DFT results

We ran PET-MAD-S 1.6 (machine-learned potential) on CaCuN in P42/mmc (remark: without LO-TO splitting) and found that its highest optical phonon frequency at Γ is 720 cm^-1.
We ran PET-MAD-S 1.6+D3(BJ) (machine-learned potential) on ordered Na0.5Li0.5CoO2 in R-3m ((1,1) superlattice) and found that its B0 is 154 GPa.
We ran r2SCAN on Hf2ZrCu in P4/mmm and found that its cell volume per atom is 19.7 Å^3/atom.
We ran M06-SX on BSi2P in I-42d and found that its computed band gap Eg is 0.89 eV.
When CuPt-type PdAg is calculated with EAM (force field), the cell volume per atom is 15.7 Å^3/atom.
When CdS (F-43m) is measured, the volume is 24.81 Å³/atom (diffraction). When zinc-blende CdS in F-43m is calculated with r2SCAN, the cell volume per atom is 25.4 Å^3/atom.
We ran evGW0@r2SCAN on Li6Br2ICl3 in P1 and found that its computed band gap Eg is 7.66 eV.
We ran PBEsol on ZrAgGa2 in P4/mmm and found that its density of states within about 0.2 eV of the Fermi energy is 0.351 states/eV per atom, its avg. Fermi velocity vF is 6.280 10⁵ m/s, its Hill shear modulus is 57.54 GPa, its Young's modulus (Voigt–Reuss–Hill average) is 148.4 GPa, its elastic stiffness constant C11 is 175.6 GPa and its elastic stiffness constant C12 is 87.98 GPa.